Computed values

- TlBiSeTe (R3m), neutral Te-on-Tl antisite (Te_Tl), pure-element reservoirs, 28-atom supercell: PBEsol formation energy E_f 1.57 eV
- rocksalt RbBr (Fm-3m), (001) surface, 6.8 Å slab: PBEsol average nearest-neighbor distance 3.374 Å, slab thickness between the outermost nuclei 3.423 Å, minimum nearest-neighbour distance 3.374 Å
- CaZn₂As₂ (P-3m1), (10-11) surface, 9.7 Å slab: PBE valence band maximum below the vacuum level 4.65 eV
- Na3Sn, (100) film, about 10 Å thick, with Zr for the outermost Na: PBEsol average nearest-neighbor distance 3.120 Å, thickness d from the bottommost to the topmost atom 10.37 Å, distance from a substituent to the closest unsubstituted atom of the slab 2.925 Å
- ZrSiO₄ (I4₁/amd), (100) surface, 9.9 Å slab: PBE (remark: doubtful: it includes the strain energy of another functional's geometry) surface energy 0.83 J m⁻²
- WMo₂ (Fmmm), (001) surface, 13.3 Å slab: PBE D(E) averaged from about 0.2 eV below to about 0.2 eV above E_F 0.765 states/eV per atom
- HfSnO₄ (Cmmm), neutral Sn monovacancy (V_Sn), biaxial ε_∥ = +1.6% on (100) ≡ {110}_tet, 24 atoms/cell, μ_i from the pure elements: SCAN (remark: doubtful: it includes the strain energy of another functional's geometry) formation energy E_f 11.67 eV
- Li4NH (I41/a), (110) surface, 5.1 Å film: RPBE surface energy 0.84 J m⁻²
- MnP-type PdGe (Pnma), (010) surface, 7.0 Å slab: r2SCAN D(E) averaged from about 0.4 eV below to about 0.4 eV above E_F 0.400 states/eV per atom
- KAg₂AsO₄ (I-42m), (100) surface, 14.7 Å slab: revPBE+D3(BJ) (remark: doubtful: it includes the strain energy of another functional's geometry) surface energy 0.65 J m⁻²
- LiSr4GaAs4 (Cm): PBE theoretical density 4.276 g/cm³, average nearest-neighbor distance 2.771 Å, unit-cell edge length a 16.66 Å, b-axis lattice constant 4.398 Å, unit-cell edge length c 7.704 Å, β angle of the conventional unit cell 90.42 deg
- BaTa2O6 (Pbam), (100) surface, 6.1 Å film: PBE valence band maximum below the vacuum level 5.34 eV
- MoGeSi (I4mm), (110) surface, 9.1 Å slab: LDA electron work function 4.51 eV
- rutile GeO₂, (001) surface, 5.8 Å slab: HSE06@PBE calculated band gap E_g 3.94 eV [experiment: bulk GeO2 (rutile, P42/mnm): band gap 4.68 eV]
- ordered Na₂Si₀.₅Ge₀.₅S₃ (Cm): r2SCAN (remark: doubtful: it includes the strain energy of another functional's geometry) E_f -1.08 eV per atom
- rutile HfO₂, (110) surface, 13.5 Å slab: LDA calculated direct gap E_g,dir 3.772 eV [experiment: bulk HfO2 (monoclinic, P21/c): smallest direct gap 5.61 eV (powder, 300 K, diffuse reflectance)]
- SrCuSb (P63/mmc): PBE+D3(BJ) (remark: doubtful) D(E) averaged from about 0.4 eV below to about 0.4 eV above E_F 0.137 states/eV per atom
- ordered Ga₀.₅Al₀.₅N (P3m1), neutral Ga monovacancy (V_Ga) (site 1 of 2), pure-element reservoirs, 32-atom supercell: PBEsol formation energy E_f 7.50 eV
- V₂TaMoC₄ (C2/m): PET-OMAD-S (machine-learned potential) bulk modulus K 294 GPa
- CsPbI₂Cl (P4/mmm): HSE06 (remark: doubtful: it includes the strain energy of another functional's geometry) mixing enthalpy with respect to Pm-3m CsPbCl₃ and Pm-3m CsPbI₃ 2.360 meV/atom
- wurtzite ZnSe (P63mc), (11-20) surface, 4.0 Å film: PBE0@PBE calculated band gap E_g 4.49 eV [experiment: bulk ZnSe (wurtzite, P63mc): band gap 2.8 eV (0 K, direct)]
- RuIr (P-3m1), (10-11) surface, 9.1 Å film: PBEsol electron work function 5.05 eV
- ordered In₀.₄Al₀.₆As₀.₈Sb₀.₂ (Cm): LDA calculated E_gap (HOMO-LUMO) 0.017 eV
- ordered Mg₀.₅Zn₀.₅O (P3m1): PBEsol+D3(BJ) E_f -2.16 eV per atom